First-principles data

We ran HSE12 on Cs₂SrZnBi₂ [P4̄m2, no. 115] and found that its volume is 43 Å³/atom. When Rb2TeO2F4 [I4/m] is calculated with r2SCAN, the volume is 19 Å³/atom. When Nb₅Pd [Cmmm, no. 65] ((010) biaxial strain, ε = +1%) is calculated with r2SCAN+D3(BJ), the volume is 17 Å³/atom. When Tl2SnZn2Te4 [C2/m] is calculated with r2SCAN, the volume is 32 Å³/atom. We ran HSE06 on MgP4 [P21/c] and found that its volume is 20 Å³/atom. Measurements on MgP4 (P21/c) find a volume of 19.46 Å³/atom (diffraction). We ran HISS on tungsten(VI) oxide [P4̄2₁m, no. 113] and found that its volume is 14 Å³/atom. In experiments on WO3 (P21/c), the volume is 13.22 Å³/atom (diffraction). We ran LDA on Si₃CGe₂ [I4̄m2, no. 119] and found that its volume is 16 Å³/atom. We ran PET-OMAD-S (machine-learned potential) on Co₂SnSi₂ [P3̄m1, no. 164] and found that its volume is 14 Å³/atom.